DFT results

tetragonal WO3 in P4/nmm, at 8 GPa; MACE-MPA-0 (machine-learned potential); volume 13.9 Å³ per atom [lab value: WO3 (P4/nmm) at ambient pressure: volume 13.83 Å³/atom (diffraction)]
Co2NiSi6 in P-3m1, -1.5% biaxial strain in the (0001) plane; GFN1-xTB (tight binding); volume 13.8 Å³ per atom